Experiment gives FeI2 (P-3m1) an ordered moment of 3.7 μB (for Fe). According to optB88-vdW, CdI2-type FeI2 has a spin moment of Fe of 3.41 μB.
At the r²SCAN0 level, vacancy-ordered double perovskite Cs2TeBr6 shows a computed least direct gap of 3.70 eV.
Experiment gives PbF2 (Fm-3m) a bulk modulus of 60.7 GPa (β). At the r2SCAN level, PbF2 [Fm-3m, #225] shows a bulk modulus of 77 GPa.
When HfNiSn (F-43m) is measured, the volume is 18.76 Å³/atom (diffraction). At the revPBE+D3 level, HfNiSn half-Heusler shows a volume of 18.4 Å³/atom.
At the r²SCAN0 level, EuOs4Sb12 [Im-3] shows a formation energy of -0.31 eV/atom.
According to PBEsol, CsLaP4O12 [P2_1, #4] has a formation energy of -2.54 eV/atom.
In the lab, Ru3Sn7 (Im-3m) shows a = 9.35 Å (D8f). According to revPBE, Ru3Sn7 [Im-3m, #229] has a lattice constant a of 9.521 Å.
Experiment gives BAs (F-43m) a volume of 13.63 Å³/atom (diffraction). According to PBEsol, cubic BAs [F-43m, #216] has a volume of 13.6 Å³/atom.